Simulation summary

* Ti3Si2 [P4/mbm, no. 127]: r2SCAN meta-GGA Drude plasma frequency calculated with r2SCAN 3.47 eV, electrical resistivity of a square nanowire 8 nm wide at 300 K (r2SCAN) 29.8 μΩ-cm, phonon contribution to the resistivity at 77 K (Ziman formula, r2SCAN meta-GGA) 2.66 μΩ-cm, Drude relaxation time at 300 K (r2SCAN) 13.0 fs, temperature coefficient of resistivity (TCR) due to electron-phonon scattering at 300 K, calculated with r2SCAN 0.409 % per K, ratio of the resistivity along the least conductive direction to that along the most conductive 1.90
* Sc2AsSe [P63/mmc, no. 194]: r2SCAN meta-GGA r2SCAN square-wire resistivity ρ (w = 8 nm, T = 300 K, any SOC correction included) 31.9 μΩ-cm, Drude momentum relaxation time of electrons at 300 K in r2SCAN, with any spin-orbit coupling correction included 14.1 fs, r2SCAN Ziman electron-phonon resistivity at 77 K, SOC-corrected where applicable 2.99 μΩ-cm, plasma frequency (r2SCAN, with any SOC correction) 3.61 eV, temperature coefficient of the phonon-limited resistivity at 300 K 0.381 % per K, ratio of worst-direction to best-direction resistivity in r2SCAN, after any SOC correction 3.86
* 1T-PdS2: optB86b-vdW cell volume per atom 17.2 Å3/atom; vs measured: PdS2 (Pbca): volume = 18.99 Å³/atom (diffraction)
* MnFeCo2 [Fm-3m, no. 225], double counting: fixed, bands: r2scan, kelvin: 600, wavelength: 5000: r²SCAN+DMFT at 600 K with a fixed double counting band gap in the paramagnetic state (DMFT optics) 0.0 eV, DMFT reflectance at 5000 nm 85 %, DMFT-calculated linear absorption coefficient for 5000 nm light 30.1 per μm, DMFT optical spectral weight below 0.5 eV relative to band theory 46 %, flat-surface solar absorptivity calculated by DMFT 29.7 %, T_vis of a 10 nm metal film from DMFT 18 %
* In2PbTe [I-42d], temperature: 300, mass of: Pb, mass: 118.7: Boltzmann equation in r²SCAN+rVV10, with Pb's mass set to 118.7 (remark: without scattering by electrons; metallic, and in good metals electrons carry most of the heat; the lattice part leaves out scattering by electrons, so may be too high) b-axis lattice thermal conductivity at 300 K (BTE, r2SCAN) with the atomic mass of one element changed 1.42 W/(m·K), c-axis lattice thermal conductivity at 300 K from the Boltzmann transport equation in r2SCAN with the atomic mass of one element altered 1.30 W/(m·K)
* Lu2WO6 [P42/mnm, no. 136]: Boltzmann equation in r²SCAN relative coherence contribution to the lattice thermal conductivity at 300 K (r2SCAN) 4.05 %, highest-to-lowest directional ratio of lattice thermal conductivity κl at 300 K obtained by solving the BTE with r2SCAN force constants 1.10, lowest directional κL at 300 K (r2SCAN, phonon BTE) 10.72 W/(m·K), mean fractional phonon linewidth ⟨Γ/ω⟩ at T = 300 K from r²SCAN 2.0 %, r2SCAN BTE lattice thermal conductivity at 300 K, averaged over x, y and z 11.09 W/(m·K)
* Zr6RuO [P-1, no. 2], no spin: r2SCAN meta-GGA density 7.19 g cm⁻³, cohesive energy 6.30 eV per atom, electronic DOS g(EF) 0.473 per eV per atom
* MgHgZn2S4 [I-42m, no. 121]: r2SCAN meta-GGA density 4.61 g cm⁻³, energy relative to the most stable decomposition products 31 meV atom⁻¹, cohesive energy 3.06 eV per atom
* Ta3Cr8Al [P3m1, no. 156]: r2SCAN meta-GGA cell volume per atom 13.4 Å3/atom
* PrNiP [P63/mmc, no. 194]: r2SCAN meta-GGA (remark: 4f moments left out) magnetic moment 0.00 μB/atom
* Ca2PdCu2 [Immm, no. 71]: r2SCAN meta-GGA shear modulus of elasticity 24 GPa, Young's modulus of elasticity 65 GPa
* Si8Te7S [R3m, no. 160]: r²SCAN+rVV10 Λ50 at 300 K (phonon BTE, r2SCAN) 27.9 nm, 4-phonon to total scattering rate ratio for heat-carrying modes (phonon BTE, r2SCAN, 300 K) 5.8 %
* LaGeBO5 [P31]: r²SCAN, for one domain at 0 K magnitude of d33 along [001] 1.2 pC/N
* CaNiAs2O7 (010) [P-1, no. 2]: r²SCAN+U E_surf 0.36 J/m^2
* ZnGa3ON3 [P1, no. 1]: HSE06 hybrid DFT cell volume per atom 11.5 Å3/atom
* chalcopyrite CdSnP2 [I-42d]: r2SCAN meta-GGA κL along a at 300 K (BTE, r2SCAN) 16.92 W/(m·K), phonon thermal conductivity along b at 300 K from r²SCAN Boltzmann transport calculations 16.92 W/(m·K), lattice contribution to the c-axis thermal conductivity at 300 K from Boltzmann transport theory at the r2SCAN level 17.47 W/(m·K), Λ50 at 300 K (phonon BTE, r2SCAN) 329.5 nm, isotopically pure average lattice thermal conductivity at 300 K (r2SCAN, BTE) 17.85 W/(m·K), 4-phonon to total scattering rate ratio for heat-carrying modes (phonon BTE, r2SCAN, 300 K) 17.0 %; vs measured: thermal conductivity = 14 W/(m K) (chalcopyrite, 300 K)
* MgBe2Te3 [Cc, no. 9]: r²SCANh cell volume per atom 25.9 Å3/atom
* Ir5Sn7 [I4mm]: r²SCAN, for the best-conducting or the mean polarisation (remark: above a zero of ε1 at 0.56 eV that is too damped to count) lowest plasmon excitation energy (polarization-averaged or polarized along the best-conducting direction) 17.23 eV
* K2SnBi (10-1) [P21/m, no. 11]: r2SCAN meta-GGA E_surf 0.27 J/m^2
* Ir2Ag (0001) [P-3m1, no. 164]: r2SCAN meta-GGA E_surf 1.55 J/m^2
* Sc5P4Se (310) [I4/m, no. 87]: r2SCAN meta-GGA work function φ 3.78 eV
* Ca2ZrF8 [I-42m]: r2SCAN meta-GGA magnetic moment 0.00 μB/atom
* Sr3Ga2O6 [R-3, no. 148]: r²SCANh magnetic moment 0.00 μB/atom
* Ba3CdNb2O9 [P-3m1]: r2SCAN meta-GGA calculated minimum vertical gap between the valence and conduction bands 3.60 eV